Calculated properties

Formula	Symmetry	Case	Functional	Remark	Result	experimental value
YAgS2	I41md	-	r²SCAN	-	high-frequency dielectric constant ε∞ (r2SCAN) 6.94	-
RuOsB4	Pmm2	-	LDA	-	absorption length at 30.4 nm (TDDFT) 23.8 nm; absorption length at 58.4 nm (TDDFT) 5.4 nm; 30.4 nm reflectivity calculated with time-dependent DFT 1.47 %; 58.4 nm reflectivity calculated with time-dependent DFT 34.1 %	-
Ac3Ir	P-3m1	-	PBEsol with the coupling to phonons	-	electronic specific heat coefficient γ 13.26 mJ/(mol K²)	-
Ca3C3S	Cm	-	r²SCAN	-	V/N 17.6 Å^3/atom	-
Mg2IrSi	P63/mmc	-	r²SCAN	-	electrical resistivity at 300 K 8.7 uOhm cm	-
NdTiNbO6	P21/c	-	r²SCAN	-	ε∞ 5.36; frequency of the lowest-lying optic mode at the zone centre 68 cm^-1; highest optical phonon frequency for q → 0 including the nonanalytic term 862 cm^-1; average polar-mode frequency ⟨ω⟩ 144 cm^-1	-
SrCa2Pd	Cmcm	wavelength: 532, thickness: 10	PBEsol, for the best-conducting or the mean polarisation	-	lowest plasmon energy for the most conductive or the average polarisation 5.71 eV	-
CuNbN2	R-3m	temperature: 600, bands: hse06, doping: 21	r2SCAN's bands fitted to HSE06's (with spin-orbit coupling)	-	Eg used (HSE06+SOC, < 0 for band overlap) 1.12 eV	-
CaAuSi	P63/mmc	-	r2SCAN+rVV10	-	ΔHf -0.69 eV atom⁻¹	-
ScTiBe2Ge2	P63/mmc	-	linear response in PBEsol	-	λe-ph 0.31	-
MgSbSe2I	C2/m	-	r2SCAN+rVV10	without LO-TO splitting	maximum zone-center phonon frequency (no LO-TO splitting) 270 cm^-1	-
β-SrCN2	R-3m	-	PBEsol, of the electrons alone, at long wavelengths	-	RI 1.803; optical anisotropy Δn 0.455	-
Rb2CuTaS4	Fddd	temperature: 300, bands: hse06, carriers: holes, doping: 19	r2SCAN's bands fitted to HSE06's (with spin-orbit coupling)	-	band gap used in the calculation (HSE06 with spin-orbit coupling) 3.01 eV	-
ScTc2	Fd-3m	-	r²SCAN	-	ΔHf -0.29 eV atom⁻¹	-
CsLuGeO4	Pna21	-	r²SCAN	-	ΔHf -2.55 eV atom⁻¹	-
tetragonal NaAlH4	-	-	HSE06	without LO-TO splitting	maximum zone-center phonon frequency (no LO-TO splitting) 1810 cm^-1	highest zone-centre phonon 1762 cm⁻¹ (Raman)